According to RPBE, MnFe2Ni9 in P4/mmm has a magnetic moment per atom of 1.22 Bohr magnetons per atom. At the PBE level, Ta4NbCrC4 in C2/m shows a magnetic moment per atom of 0.16 Bohr magnetons per atom. At the MS2 level, Pr2O3 in P-3m1, #164 (ε_[0001] = +1%, uniaxial) shows a magnetic moment per atom of 0.80 Bohr magnetons per atom. According to PBEsol, RuCoNi in Cm (+2.4% biaxial strain in the (100) plane) (remark: doubtful) has a magnetic moment per atom of 0.60 Bohr magnetons per atom. At the LDA level, antiperovskite SnCo3C (+2.4% (001) biaxial strain, out-of-plane dimension fixed) shows a magnetic moment per atom of 0.25 Bohr magnetons per atom. At the LAK level, TaTiO4 in P-4m2, #115 shows a magnetic moment per atom of 0.16 Bohr magnetons per atom. At the BLYP level, NiFe4 in R-3m, #166 shows a magnetic moment per atom of 2.22 Bohr magnetons per atom. Measurements on Fe0.8Ni0.2 (alloy) find a saturation moment per atom of 2.22 μB. At the PBE level, FeNiB2 in Imma (+4.5% biaxial strain in the (001) plane, other dimensions held) shows a magnetic moment per atom of 0.23 Bohr magnetons per atom. At the PBE+U level, CaV2SiO6 in C2 shows a magnetic moment per atom of 0.40 Bohr magnetons per atom. According to PBEsol, ErScAuGa in F-43m has a magnetic moment per atom of 0.65 Bohr magnetons per atom. At the revPBE level, NiPdPtFe in Pmm2, #25 (+3.6% biaxial strain parallel to (001)) shows a magnetic moment per atom of 1.15 Bohr magnetons per atom. According to PBE, MgMn6Ga3As3 in P-6m2 (+0.8% biaxial strain in the (0001) plane) has a magnetic moment per atom of 0.98 Bohr magnetons per atom. At the PBEsol level, MnNiY2O6 in P-6m2, #187 shows a magnetic moment per atom of 0.38 Bohr magnetons per atom. Measurements on MnNiY2O6 (P21/c) find a saturation moment per atom of 0.497 μB (polycrystal, 5 K, magnetization up to 5 T). At the PBE level, MnHgS2 in P3m1, #156 (constrained to the HgZnS2 lattice) shows a magnetic moment per atom of 1.25 Bohr magnetons per atom. According to PBE, MoVN2 in P4/mmm, #123 has a magnetic moment per atom of 0.13 Bohr magnetons per atom. At the HSEsol level, olivine-type NiLiPO4 (remark: not the ground state) shows a magnetic moment per atom of 0.29 Bohr magnetons per atom. According to rev-vdW-DF2, FeCl2 in C2/m, #12 (+3% biaxial strain parallel to (001)) (remark: not the ground state) has a magnetic moment per atom of 0.00 Bohr magnetons per atom. Experimentally, unstrained FeCl2 (R-3m) has a saturation moment per atom of 1.467 μB (single crystal, in a saturating field, 4.2 K, saturation magnetisation above the metamagnetic transition). At the WC level, PdCoPtMn in P4mm, #99 (constrained to the MnFeCoPd lattice) shows a magnetic moment per atom of 1.54 Bohr magnetons per atom. At the PBE level, WMn in Cmmm (+3.38% shear strain between [100] and [001]) shows a magnetic moment per atom of 0.66 Bohr magnetons per atom. At the PBEsol level, LaMnSi2 in Cmcm (-2% biaxial strain in the (010) plane) shows a magnetic moment per atom of 0.47 Bohr magnetons per atom. As measured, LaMnSi2 (Cmcm) has a net moment of 0.45 μB/atom (extrapolated to infinite field, at 4.2 K, by magnetic measurements, on a polycrystal). At the SCAN level, AuMnP in P-62m, #189 shows a magnetic moment per atom of 1.39 Bohr magnetons per atom. At the PBE level, NiCu2Co in Cm, #8 shows a magnetic moment per atom of 0.51 Bohr magnetons per atom. At the r2SCAN level, Co3RuSi4 in R3, #146 (+1.5% biaxial strain parallel to (0001)) shows a magnetic moment per atom of 0.25 Bohr magnetons per atom. At the PBE+U level, AgV7O12 in C2/m, #12 shows a magnetic moment per atom of 0.00 Bohr magnetons per atom. According to LDA, CaHfCo5Ni5 in Cmm2 has a magnetic moment per atom of 0.61 Bohr magnetons per atom. At the PBE+U level, Co5HgF12 in Cmmm, #65 shows a magnetic moment per atom of 0.83 Bohr magnetons per atom. According to r2SCAN, Ni3Co3FeMn in R-3m, #166 has a magnetic moment per atom of 1.66 Bohr magnetons per atom. At the PBE level, CoMnSc in Amm2, #38 (+2% (100) biaxial strain, out-of-plane dimension fixed) (remark: doubtful) shows a magnetic moment per atom of 0.53 Bohr magnetons per atom. At the PBE level, C15b Ni5Hf (ε_[110] = -3%, uniaxial) (remark: doubtful) shows a magnetic moment per atom of 0.06 Bohr magnetons per atom. At the HSE06 level, TiTaHf2O8 in Pmm2, #25 shows a magnetic moment per atom of 0.08 Bohr magnetons per atom. At the PBEsol level, VTiO4 in I-4m2, #119 (initial space group Imm2) shows a magnetic moment per atom of 0.16 Bohr magnetons per atom. At the PBEsol level, V3TiO6 in R3, #146 shows a magnetic moment per atom of 0.12 Bohr magnetons per atom.